formula  symmetry  case  method  remark  result  lab value
TaRuRhCu  Pmmm  -  DFT (PBEsol)  -  Poisson's ratio (Voigt–Reuss–Hill average) 0.317; isotropic aggregate VP 5.495 km s⁻¹; S-wave velocity of the polycrystalline material 2.847 km s⁻¹; Debye temperature from elastic constants 395.4 K  -
NaHF  C2/m  -  HSE06 hybrid DFT  doubtful: it includes the strain energy of another functional's geometry  ΔHf -1.8 eV atom⁻¹  -
beta-cristobalite silica  I-42d  +4.5% biaxial strain in the (110) plane  non-SCC DFTB (tight binding)  -  E_strained − E_unstrained 17.73 meV/atom; ⟨σ∥⟩ (tension positive) 4.300 GPa  -
In2LuAlS6  R3  on the lattice of Y2LuAlS6  r2SCAN meta-GGA  without LO-TO splitting  highest-frequency Γ mode without LO–TO splitting 320 cm^-1  -
MgScCuP2  P3m1  -  PET-MAD-S 1.6 (machine-learned potential)  -  c44 44.48 GPa; Poisson's ratio (Voigt–Reuss–Hill average) 0.226; isotropic aggregate VP 5.913 km s⁻¹; S-wave velocity of the polycrystalline material 3.518 km s⁻¹; Debye temperature from elastic constants 445.5 K  -
TaRuNiCu  P-1  -  DFT (PBEsol)  -  atomic volume 13 Å^3/atom  -
Sc6Sn2SiTe3  C2/m  at 2 GPa  DFT (PBEsol)  -  softest optical mode frequency at q = 0 (negative if unstable) 64.45 cm^-1  -
YAgS2  P212121  on the lattice of YAgSe2  HSE06 hybrid DFT  doubtful  computed band gap 3.2 eV  -
TiPt2S3Se3  Cm  -0.75% biaxial strain in the (001) plane  r2SCAN+D3(BJ)-ATM  -  atomic volume 21 Å^3/atom  -
TiV2MoO6  R3  +2.4% biaxial strain in the (11-20) plane, other dimensions held  r2SCAN meta-GGA  doubtful  total magnetic moment per atom 0.2 μ_B/atom  -
nitrogen dioxide  P-1  at 4 GPa  rVV10  -  atomic volume 11 Å^3/atom  NO2 (P21/c) at ambient pressure: volume 13.54 Å³/atom (228 K, diffraction)
ditantalum silicide  P-3m1  -3% biaxial strain in the (10-10) plane  r2SCAN meta-GGA  -  length of lattice vector c 5.268 Å; density 12.52 g/cm³; mean NN distance 2.514 Å; minimum first-shell distance around Ta 2.514 Å; maximum first-shell Ta–neighbour separation r_max 2.851 Å; ε⊥ (normal to the (10-10) plane) 4.651 %  unstrained Ta2Si (tetragonal, I4/mcm): density 13.54 g/cm³ (X-ray density)
Zn3Al  C2/m  +2% biaxial strain in the (010) plane  SevenNet-0 (machine-learned potential)  -  softest optical mode frequency at q = 0 (negative if unstable) 63.93 cm^-1  -
Zr2ZnAl  I4/mmm  -  TM  -  ΔHf -0.4 eV atom⁻¹  -
hexagonal barium bromide  -  -3% uniaxial strain along [1-100]  r2SCAN meta-GGA  -  atomic volume 34 Å^3/atom  unstrained BaBr2 (Pnma): volume 33.90 Å³/atom (diffraction)
barium aluminum niobate  Fm-3m  -  Hartree-Fock  -  Debye temperature from elastic constants 552.5 K  -
Cs3Au2I  Immm  -3% uniaxial strain along [001]  DFT (PBEsol)  -  softest optical mode frequency at q = 0 (negative if unstable) 24.48 cm^-1  -
NbMo2Ru9  P-3m1  -  SevenNet-0 (machine-learned potential)  -  S-wave velocity of the polycrystalline material 1.923 km s⁻¹; Debye temperature from elastic constants 265.8 K  -
Al2GaP3  R3  -  PET-OMat-S (machine-learned potential)  -  softest optical mode frequency at q = 0 (negative if unstable) 90.98 cm^-1  -
CaZn2In  P4/mmm  on the lattice of CaAu2In  r2SCAN meta-GGA  -  mean NN distance 3.048 Å; average Zn-site bond length (12 nearest neighbors) 3.152 Å  -
NbTi2AlB  P4/mmm  -  MS-B86bl  -  mean density of states in a window of roughly ±0.2 eV centred on EF 0.588 states/eV per atom  -
FeMn4Ge3  P4/mmm  -  PET-OMat-S (machine-learned potential)  -  atomic volume 13 Å^3/atom  -
BaCuSi2P3  P21/m  -  HSEsol  -  computed band gap 1.1 eV  -
CuAuCdGeS3Te  P1  -  HSE06 hybrid DFT  -  atomic volume 23 Å^3/atom  -